Simulation summary

Crystal, Space group, Case, Functional, Remark, CBM depth below vacuum [eV], lab value
LaH2I, "P-3m1, No. 164", "atomically thin sheet, 2 layers", N12-SX, -, 3.22, -
Al2Te5, C2/m, "sheet, 3 layers", vdW-DF-C09, -, 3.63, -
ordered Ga0.5Al0.5P(001) surface, "P21/m, No. 11", 6.4 Å film, LDA, -, 3.64, -
ScCuOS(11-20) surface, "R-3m, No. 166", 5.4 Å film, LDA, -, 3.75, -
GeO2 (germanium dioxide), "C2/m, No. 12", "(100) facet, 13.7 Å film", HISS, -, 5.16, -
Ba2TbNbO6(100) surface, "I4/m, No. 87", 8.9 Å film, HSE06, -, 2.00, -
MnBiS2Cl(010) surface, "Pnma, No. 62", 5.7 Å film, LDA, not the ground state, 4.61, -
Sr2CoReO6, P21/c, "(010) surface, 5.5 Å film", r²SCAN, not the ground state, 3.89, -
K3VO4 (potassium orthovanadate), "I-42m, No. 121", "(100) facet, 8.3 Å film", r²SCAN, -, 1.91, -
RbSbF3Br(010) surface, "P-1, No. 2", 20.4 Å film, r²SCAN, -, 1.89, -
RhPoBr, -, "neutral Po vacancy in a sheet, 36-atom cell", HISS, doubtful, 3.89, -
GeS, P63mc, "sheet, 1 layer", r2SCAN+rVV10, doubtful, 3.90, GeS (Pnma): electron affinity 4.11 eV (photoemission ionisation energy minus band gap)
MnCO3 (manganese carbonate), "P2/c, No. 13", "(010) facet, 14.3 Å film", vdW-DF-C09, not the ground state, 3.72, -
Ag2GaBS4(100) surface, "I-4, No. 82", 13.7 Å film, PBEsol, -, 4.76, -
AlGeTe3, -, "neutral tellurium vacancy defect (VTe) in a sheet, 40-atom cell", PBEsol, -, 4.15, -
Ca2Ti3O8(110) surface, "C2/m, No. 12", 10.4 Å film, HISS, -, 2.26, -
CsTiO6I(11-20) surface, "P312, No. 149", 5.2 Å film, HISS+SOC, -, 3.58, -
ScInSe2(11-20) surface, "R3m, No. 160", 5.7 Å film, MVS, -, 3.87, -
In2AlNP2(100) surface, "Imm2, No. 44", 9.4 Å film, PBEsol, -, 4.30, -
SrN6(010) surface, "Fddd, No. 70", 11.5 Å film, LDA, -, 2.54, -
Sb2OS2 (antimony oxysulfide), "Cmc21, No. 36", "(110) facet, 7.4 Å film", HSEsol, -, 3.51, -
MgHg2S3(010) surface, "Imm2, No. 44", 12.3 Å film, HISS, -, 4.56, -
Rb2NiBr4Cl2(101) surface, "I4/mmm, No. 139", 11.6 Å film, r²SCAN, -, 5.82, -
Ga2AlN2P(100) surface, "Imm2, No. 44", 6.8 Å film, PBEsol+D3(BJ), -, 3.70, -